GGA-PBE run on Ga3PSb2 (C222) finished: atomic volume = 26.7 Å³ per atom
RPBE run on Mg3PSb (P3m1), at p = 4 GPa finished: atomic volume = 22.4 Å³ per atom
GGA-PBEsol run on kalsilite (AlKSiO4) (P6_3), +1% (0001) biaxial strain finished: atomic volume = 14.7 Å³ per atom; vs observed: unstrained AlKSiO4 (P63): volume 14.35 Å³/atom (diffraction)
GGA-PBEsol run on Ba2PbSnO6 (Fm-3m), at 6 GPa finished: atomic volume = 14.2 Å³ per atom
SevenNet-0 (machine-learned potential) run on Ge3S2Se (I4/mmm) finished: atomic volume = 21.3 Å³ per atom
GGA-PBEsol run on KLaHf2O6 (Amm2), at 8 GPa, started as Cm finished: atomic volume = 13.0 Å³ per atom
MACE-MPA-0 (machine-learned potential) run on natrotantite (Ta4Na2O11) finished: atomic volume = 12.3 Å³ per atom; vs observed: volume 11.99 Å³/atom (diffraction)
SevenNet-0 (machine-learned potential) run on Li2TaNbO6 (Amm2) finished: atomic volume = 14.7 Å³ per atom